Simulation summary

Q: What does SevenNet-0 (machine-learned potential) give for BaPbHf2O6 (space group Amm2)?
A: The formation energy is -3.01 eV per atom.

Task: estimate the DFT (r2SCAN) result for Ba2ZrRuO6 (space group No. 65) (cell parameters taken from Ba2TiRuO6).
Answer: density of states within about 0.2 eV of the Fermi level 0.168 states/eV per atom and spin polarisation near the Fermi level -87.12 %

Q: What does DFT-LDA give for Pb3MgSnS5 (space group No. 107)?
A: The volume is 23.1 Å³ per atom.

Q: What does rev-vdW-DF2 give for In7GaTe4Se4 (space group Pm) (+2% uniaxial strain along [100], other dimensions held)?
A: The energy relative to the unstrained cell is 2.102 meV/atom and the uniaxial stress, positive in tension is 1.058 GPa.

Task: estimate the WC+SOC result for bcc Na.
Answer: density of states within about 0.2 eV of the Fermi level 0.459 states/eV per atom and mean Fermi velocity 10.62 10⁵ m/s

Q: What does DFT (PBEsol) give for ScBN2 (space group No. 123) (under 6 GPa pressure)?
A: The volume is 8.9 Å³ per atom.

Q: What does PET-MAD-S 1.6+D3(BJ) (machine-learned potential) give for BiSb3Te6 (space group No. 160) (+2.4% axial strain along [1-100] at fixed cross-section)?
A: The energy relative to the unstrained cell is 3.368 meV/atom and the uniaxial stress, positive in tension is 1.323 GPa.

Q: What does DFT (PBE) give for SnSiO4 (space group No. 216)?
A: The lowest optical phonon at the zone centre (negative if imaginary) is -140.6 cm⁻¹.

Q: What does DFT (r2SCAN) give for Cs4CoGe2O7 (space group No. 2)?
A: The largest spin moment on one atom is 2.630 μB.

Q: What does DFT (r2SCAN) give for C15 Au2Pb (-1.6% isotropic strain within the (001) plane)?
A: The computed band gap is 0.00 eV.
In experiments on unstrained Au2Pb (Fd-3m), the band gap is 0 eV (a metal, no gap).

Task: estimate the DFT (PBE) result for rhombohedral LaAlO3 (uniaxial strain ∥ [1-100]: +0.8%).
Answer: energy relative to the unstrained cell 0.528 meV/atom and uniaxial stress, positive in tension 2.204 GPa

Q: What does PET-OMat-S (machine-learned potential) give for CdLiBi (space group No. 129)?
A: The elastic constant C11 is 53.28 GPa, the elastic constant C12 is 37.03 GPa, the elastic constant C13 is 20.86 GPa, the elastic constant C33 is 49.96 GPa and the elastic constant C44 is 0.00 GPa.

Q: What does DFT (r2SCAN) give for TaNbO5 (space group No. 26) (-0.75% isotropic strain within the (001) plane)?
A: The longest distance from Ta to its first shell of neighbours is 2.046 Å and the strain normal to the (001) plane is 0.793 %.

Task: estimate the GFN1-xTB (tight binding) result for Ga4AlNAs4 (space group No. 119).
Answer: bulk modulus 64 GPa

Task: estimate the r2SCAN+D3(BJ)-ATM result for ScInSiGeO7 (space group P1).
Answer: computed smallest direct gap 4.034 eV

Task: estimate the DFT (r2SCAN) result for BiOBr (space group Pnma) (+0.75% biaxial strain in the (001) plane).
Answer: hole mass (harmonic mean over directions) 1.112 m_e, energy relative to the unstrained cell 0.648 meV/atom and mean in-plane stress, positive in tension 0.616 GPa

Q: What does PET-OMat-S (machine-learned potential) give for Rb2PbSnBr6 (space group P4/mmm)?
A: The formation energy is -1.34 eV per atom.

Q: What does PW91 give for ZrCrN2 (space group P-3m1) (remark: not the ground state)?
A: The density of states within about 0.2 eV of the Fermi level is 0.329 states/eV per atom, the mean Fermi velocity is 3.603 10⁵ m/s, the spin polarisation near the Fermi level is 44.26 % and the largest spin moment on one atom is 2.382 μB.

Q: What does LDA (VWN) give for EuAl2 (space group Fd-3m) (remark: doubtful)?
A: The density of states within about 0.2 eV of the Fermi level is 1.151 states/eV per atom and the spin polarisation near the Fermi level is 61.06 %.

Q: What does HSE06@PBE give for CaMgGe (space group F-43m) (-3% biaxial strain in the (111) plane, other dimensions held)?
A: The computed smallest direct gap is 1.648 eV.

Task: estimate the DFT (PBE) result for Cr2CN (space group No. 166) (ferromagnetic).
Answer: magnetic moment 0.85 μB per atom

Q: What does DFT (PBEsol) give for Ta3NbSe16I2 (space group No. 22) (uniaxial strain ∥ [001]: -2%)?
A: The energy relative to the unstrained cell is 1.684 meV/atom and the uniaxial stress, positive in tension is -1.024 GPa.

Q: What does DFT (PBEsol) give for rock-salt AlSb (space group Fm-3m)?
A: The volume is 23.9 Å³ per atom.
Experimentally, AlSb (F-43m) has a volume of 28.86 Å³/atom (diffraction).

Q: What does optB88-vdW give for cadmoselite (CdSe)?
A: The lowest optical phonon at the zone centre (negative if imaginary) is 33.10 cm⁻¹.